Q: What does HSE06+D3(BJ) give for a neutral niobium vacancy (VNb) in monoclinic NbSeBr3 (P2/c, monoclinic) (40-atom cell)?
A: The calculated widest gap near the Fermi level is 1.059 eV, the calculated gap between filled and empty levels is 1.059 eV, the net spin moment of the cell is 1 μB and the largest spin moment on one atom is 0.392 μB.

Q: What does HSE12 give for lutetium on the barium site (LuBa) in triclinic CuBaP2O7 (P-1, triclinic) (1 in 4)?
A: The calculated widest gap near the Fermi level is 1.771 eV, the calculated gap between filled and empty levels is 0.399 eV, the net spin moment of the cell is 3 μB and the largest spin moment on one atom is 0.819 μB.

Task: estimate the LDA result for phosphorus on the germanium site (PGe) in α-cristobalite germanium oxide (P41212, tetragonal) (1 in 8).
Answer: calculated widest gap near the Fermi level 3.467 eV and calculated gap between filled and empty levels 0.000 eV
Measurements on undoped GeO2 (rutile, P42/mnm) find a band gap of 4.6 eV.

Task: estimate the HSE06 result for monoclinic titanium trisulphide (TiS3) (P21/m, monoclinic).
Answer: calculated widest gap near the Fermi level 1.131 eV and calculated gap between filled and empty levels 1.131 eV
As measured, it has a band gap of 1.07 eV (optical absorption).

Task: estimate the HSE06 result for a nanosheet of thallium(III) oxychloride (TlOCl).
Answer: calculated widest gap near the Fermi level 2.234 eV and calculated gap between filled and empty levels 2.234 eV

Task: estimate the HSE06 result for rhombohedral Al7P3As4 (R3m, rhombohedral).
Answer: calculated widest gap near the Fermi level 2.032 eV and calculated gap between filled and empty levels 2.032 eV

Q: What does HSE06 give for triclinic SnBGe10 (P1, triclinic) (close pair)?
A: The calculated widest gap near the Fermi level is 0.497 eV and the calculated gap between filled and empty levels is 0.000 eV.

Q: What does r²SCAN+D3(BJ)-ATM give for a neutral lanthanum vacancy (VLa) in orthorhombic barium magnesium lanthanum oxide (BaMgLa2O5) (Immm, orthorhombic) (45-atom cell)?
A: The calculated widest gap near the Fermi level is 2.614 eV and the calculated gap between filled and empty levels is 0.000 eV.